Compound; Symmetry; observed; Functional; Result
LaO4TiTl; P4/nmm; -; r2SCAN+rVV10; "modulus of elasticity in shear 24 GPa; Young's modulus 66 GPa"
Ca2O3Sr; P-3m1; -; Boltzmann equation in r2SCAN; "ratio of coherence conductivity κ_c to total lattice thermal conductivity κ_L at 300 K (BTE with the r2SCAN functional) 2.78 %; highest-to-lowest directional ratio of lattice thermal conductivity κ_l at 300 K obtained by solving the BTE with r2SCAN force constants 1.15; r2SCAN BTE phonon thermal conductivity κ_ph in the direction of poorest heat conduction at 300 K 8.27 W/(m K); average relative linewidth ⟨Γ/ω⟩ at 300 K from the r2SCAN phonon Boltzmann equation 2.12 %; lattice thermal conductivity (κ_xx + κ_yy + κ_zz)/3 at 300 K (r2SCAN, BTE) 9.10 W/(m K); average lattice thermal conductivity at 300 K for a grain size of 20 nm (r2SCAN) 4.13 W/(m K)"
MgRuSn2; Cmcm; -; Meep, on r2SCAN; "contrast for dense lines and spaces on the mask 92.1 %; mask ΔBF between two pitches 12.6 nm"
Ca3Mg2Fe(CO3)6; P-1; -; r2SCAN+U; "modulus of elasticity in shear 42 GPa; Young's modulus 111 GPa"
BNbTa3; Cmcm; -; r2SCAN+rVV10; net spin moment 0.0 μB per atom
ordered Mg0.5Hg0.25Zn0.25S; I-42m; -; r2SCAN meta-GGA; V/N 23 Å³/atom
AlNi4Si3Y2; P-4m2; -; GGA-PBEsol; V/N 15 Å³/atom
delafossite AgAlO2; R-3m; optical gap = 3.6 eV (powder, diffuse reflectance); r2SCAN meta-GGA; theoretical band-gap energy 1.9 eV
Br2FNPr2; Ibam; -; optB86b-vdW; ΔH_f -2.4 eV/atom
CuGaTe4Zn2; I-42m; -; Boltzmann equation in r2SCAN+rVV10; "ratio of coherence conductivity κ_c to total lattice thermal conductivity κ_L at 300 K (BTE with the r2SCAN functional) 1.06 %; highest-to-lowest directional ratio of lattice thermal conductivity κ_l at 300 K obtained by solving the BTE with r2SCAN force constants 1.00; r2SCAN BTE phonon thermal conductivity κ_ph in the direction of poorest heat conduction at 300 K 13.12 W/(m K); average relative linewidth ⟨Γ/ω⟩ at 300 K from the r2SCAN phonon Boltzmann equation 1.01 %; direction-averaged lattice thermal conductivity κ_L at 300 K from dispersion-corrected r2SCAN 13.16 W/(m K)"
CrGa3Mg2; Cmcm; -; r2SCAN meta-GGA; net spin moment 0.0 μB per atom
(210)-oriented CaSrTl surface; Pnma; -; GGA-PBEsol; vacuum work function 3.0 eV